MnRh (Pm-3m): calculated and measured properties

### Lattice constant a
| source | value | notes |
|---|---|---|
| DFT-PBE | 3.033 Å | calculated |
| DFT-PBEsol | 2.988 Å | calculated |
| DFT (r2SCAN) | 3.022 Å | calculated |
| DFT (LDA) | 2.954 Å | calculated |
| measured | 3.051 Å | CsCl type (B2), X-ray diffraction |
| measured | 3.044 Å | diffraction |

### Volume
| source | value | notes |
|---|---|---|
| DFT-PBE | 13.95 Å³/atom | calculated |
| HSEsol | 13.92 Å³/atom | calculated |
| DFT-PBEsol | 13.33 Å³/atom | calculated |
| CHGNet 0.3.0 (machine-learned potential) | 14.02 Å³/atom | calculated |
| DFT (r2SCAN) | 13.87 Å³/atom | calculated |
| LAK | 14.72 Å³/atom | calculated |
| optB88-vdW | 13.83 Å³/atom | calculated |
| AM05 | 13.23 Å³/atom | calculated |
| BEEF-vdW | 14.18 Å³/atom | calculated |
| DFT (LDA) | 12.88 Å³/atom | calculated |
| optPBE-vdW | 14.02 Å³/atom | calculated |
| hybrid DFT (HSE06) | 14.68 Å³/atom | calculated |
| PET-OMat-S (machine-learned potential) | 13.9 Å³/atom | calculated |
| MS2 | 13.69 Å³/atom | calculated |
| measured | 14.10 Å³/atom | diffraction |